Calculated properties

LDA gives MnPtSe4 in #10 a largest spin moment on one atom of 2.856 μB.
PBEsol gives Ba2LaO6Zr in #12 a density of states within about 0.4 eV of the Fermi level of 0.845 states/eV per atom.
HSE06 gives Sn_As in As2BaLaNi2 in #164 (substituted fraction x = 1/8) a density of states within about 0.4 eV of the Fermi level of 0.368 states/eV per atom.
HSE06 predicts that monoclinic Cl3CsSn(001) surface in #14 (t_film = 23.0 Å) has an ionization energy of 6.28 eV. Experimentally, Cl3CsSn (Pm-3m) has an ionisation energy of 6.44 eV (film, UPS aligned with DFT DOS).